DFT results

- Hg5Ta2Te2S2 (P-3m1): r2SCAN meta-GGA volume 27 Å³ per atom
- HgRh2S4 (Fd-3m): r2SCAN meta-GGA volume 19 Å³ per atom
- monoclinic Bi3Sb2Br5F10 (C2/m): r2SCAN+rVV10 volume 20 Å³ per atom
- triclinic CuCrO4 (P-1): r2SCAN+U+rVV10 volume 12 Å³ per atom
- rhombohedral Zr3Ni6Al2 (R-3m): r2SCAN meta-GGA volume 14 Å³ per atom
- Si16C15N (Cm): r2SCANh volume 10 Å³ per atom
- RuMo2Te4 (P-1): r2SCAN+rVV10 volume 25 Å³ per atom
- orthorhombic CaOsO3 (Pnma), NM calculation: r2SCAN meta-GGA volume 11 Å³ per atom
- EuMg3(BF4)8 (P1): r2SCAN+rVV10 volume 11 Å³ per atom
- T′-La2CuO4 (I4/mmm): r2SCAN+U volume 14 Å³ per atom [experimental value: La2CuO4 (Cmce): volume 13.58 Å³/atom (diffraction)]
- cubic LaIr4Hg (F-43m), NM calculation: r2SCAN meta-GGA volume 18 Å³ per atom
- 1T-Ta2CS2: r2SCAN+rVV10 volume 16 Å³ per atom